crystal & space group & case & theory & remark & result & measured \\
\hline
B2 NiAl & Pm-3m & - & r²SCAN & - & density of states N(E) averaged over approximately E$_{F}$ ± 0.2 eV 0.400 states/eV per atom; avg. Fermi velocity v$_{F}$ 7.555 10⁵ m/s & - \\
orthorhombic ordered TiSe$_{0.5}$S$_{0.5}$ & Pmm2 & +3.6% equibiaxial strain in (010), other strain components zero & GFN1-xTB (tight binding) & - & density of states N(E) averaged over approximately E$_{F}$ ± 0.2 eV 3.559 states/eV per atom; avg. Fermi velocity v$_{F}$ 0.343 10⁵ m/s; E$_{strained}$ − E$_{unstrained}$ 30.30 meV per atom; average in-plane stress (tensile positive) 6.355 GPa & - \\
cubic Ag$_{2}$MnSn & Fm$\bar{3}$m & same cell size and shape as Ni$_{2}$MnSn & WC & - & density of states N(E) averaged over approximately E$_{F}$ ± 0.2 eV 0.389 states/eV per atom; avg. Fermi velocity v$_{F}$ 6.334 10⁵ m/s; spin polarisation of the electronic states near the Fermi level -36.02 %; maximum local spin moment 3.529 μB & - \\
tetragonal V$_{2}$Se$_{5}$ & I4/mmm & under an applied pressure of 4 GPa & revPBE & doubtful: the k-mesh, or the interpolation on it, may be too coarse & density of states N(E) averaged over approximately E$_{F}$ ± 0.2 eV 0.735 states/eV per atom & - \\
orthorhombic lanthanum cobaltate & Imma & ferromagnetic order & LDA (VWN) & - & density of states N(E) averaged over approximately E$_{F}$ ± 0.2 eV 0.791 states/eV per atom; spin polarisation of the electronic states near the Fermi level -69.75 %; maximum local spin moment 1.200 μB & - \\
double perovskite Ba$_{2}$CaOsO$_{6}$ & - & under an applied pressure of 3 GPa & LAK & - & density of states N(E) averaged over approximately E$_{F}$ ± 0.2 eV 0.700 states/eV per atom; maximum local spin moment 0.000 μB & - \\
monoclinic AuGaSSe & Cm & +1% equibiaxial strain in (001), other strain components zero & PBE+D4 & doubtful & density of states N(E) averaged over approximately E$_{F}$ ± 0.2 eV 0.126 states/eV per atom & - \\
hexagonal MnNiAl & P6$_{3}$/mmc & uniaxially strained by +2% along [1$\bar{1}$00] & revPBE & - & density of states N(E) averaged over approximately E$_{F}$ ± 0.2 eV 0.645 states/eV per atom; spin polarisation of the electronic states near the Fermi level -41.51 %; maximum local spin moment 3.020 μB & - \\
ε-TiH2 & I4/mmm & -1% biaxial strain in the (110) plane & revPBE & - & density of states N(E) averaged over approximately E$_{F}$ ± 0.2 eV 0.466 states/eV per atom; avg. Fermi velocity v$_{F}$ 2.079 10⁵ m/s; E$_{strained}$ − E$_{unstrained}$ -0.313 meV per atom; average in-plane stress (tensile positive) -0.567 GPa & - \\
InGaNAs & Pmm2 & -2% biaxial strain in the (100) plane & SCAN & - & density of states N(E) averaged over approximately E$_{F}$ ± 0.2 eV 0.158 states/eV per atom; avg. Fermi velocity v$_{F}$ 3.917 10⁵ m/s & - \\
monoclinic CoTi$_{2}$P$_{2}$Cl$_{2}$ & Cm & - & r²SCAN & - & density of states N(E) averaged over approximately E$_{F}$ ± 0.2 eV 0.671 states/eV per atom & - \\
rock-salt vanadium(III) nitride & Fm$\bar{3}$m & - & GGA-PBEsol & - & density of states N(E) averaged over approximately E$_{F}$ ± 0.2 eV 0.826 states/eV per atom; avg. Fermi velocity v$_{F}$ 4.515 10⁵ m/s & - \\
tetragonal LaCu$_{2}$Si$_{2}$ & I4/mmm & - & GGA-PBE & - & density of states N(E) averaged over approximately E$_{F}$ ± 0.2 eV 0.287 states/eV per atom; intraband plasma frequency ω$_{p}$ (isotropic average) 4.814 eV; ħω_p,ab 4.797 eV; intraband plasma frequency ω$_{p}$ (E ∥ c) 4.848 eV; direction-averaged ρλ 15.82 10⁻¹⁶ Ω m²; resistivity–mean free path product in the basal plane 16.69 10⁻¹⁶ Ω m² & - \\
B2 MgAu & - & under an applied pressure of 10 GPa & GGA-PBEsol & - & density of states N(E) averaged over approximately E$_{F}$ ± 0.2 eV 0.265 states/eV per atom; avg. Fermi velocity v$_{F}$ 13.63 10⁵ m/s; m.p. 1982 K & MgAu (Pm-3m) at ambient pressure: melting point = 1150 °C, or 1423 K (thermal analysis) \\
tetrataenite (NiFe) & - & [001] axis strained by +1.5%, remaining dimensions unchanged & WC & - & density of states N(E) averaged over approximately E$_{F}$ ± 0.2 eV 0.660 states/eV per atom; avg. Fermi velocity v$_{F}$ 4.552 10⁵ m/s; spin polarisation of the electronic states near the Fermi level -40.58 %; maximum local spin moment 2.625 μB & unstrained NiFe (alloy, Fm-3m): ordered moment = 2.6 μB (for Fe, neutron diffuse scattering) \\
rhombohedral SnCdSTe & R3m & same cell size and shape as SnGeSTe & LDA & doubtful & density of states N(E) averaged over approximately E$_{F}$ ± 0.2 eV 0.131 states/eV per atom & - \\
orthorhombic Pb$_{2}$Si & Imm2 & under an applied pressure of 4 GPa & LAK & - & density of states N(E) averaged over approximately E$_{F}$ ± 0.2 eV 0.117 states/eV per atom & - \\
tetragonal HfTiAg & I4mm & -1% equibiaxial strain in (100) & GGA-PBEsol & - & density of states N(E) averaged over approximately E$_{F}$ ± 0.2 eV 0.488 states/eV per atom; avg. Fermi velocity v$_{F}$ 4.084 10⁵ m/s; E$_{strained}$ − E$_{unstrained}$ 2.420 meV per atom; average in-plane stress (tensile positive) -2.075 GPa & - \\
orthorhombic KYCuO$_{3}$ & Imm2 & - & GGA-PBEsol & - & density of states N(E) averaged over approximately E$_{F}$ ± 0.2 eV 0.157 states/eV per atom & - \\
NbSnS4 & - & sheet & GGA-PBEsol & - & density of states N(E) averaged over approximately E$_{F}$ ± 0.2 eV 0.454 states/eV per atom & - \\
vanadium oxymonochloride & - & ultrathin sheet, isotropic in-plane strain of -1% & GGA-PBEsol & - & density of states N(E) averaged over approximately E$_{F}$ ± 0.2 eV 0.841 states/eV per atom; spin polarisation of the electronic states near the Fermi level 100 %; maximum local spin moment 1.848 μB; E$_{strained}$ − E$_{unstrained}$ 2.330 meV per atom; average in-plane stress σ$_{2D}$ (+ tensile, − compressive) -1.462 N/m & - \\
hexagonal close-packed molybdenum & - & - & LDA & - & density of states N(E) averaged over approximately E$_{F}$ ± 0.2 eV 1.315 states/eV per atom; avg. Fermi velocity v$_{F}$ 5.227 10⁵ m/s; energy relative to bcc 449.9 meV per atom & - \\
orthorhombic NbSi$_{3}$C$_{2}$Ge$_{2}$ & Amm2 & under an applied pressure of 10 GPa & GGA-PBE & - & density of states N(E) averaged over approximately E$_{F}$ ± 0.2 eV 0.306 states/eV per atom & - \\
Hf3Zr2N5 & R-3m & at 4 GPa & r²SCAN & - & density of states N(E) averaged over approximately E$_{F}$ ± 0.2 eV 0.314 states/eV per atom & - \\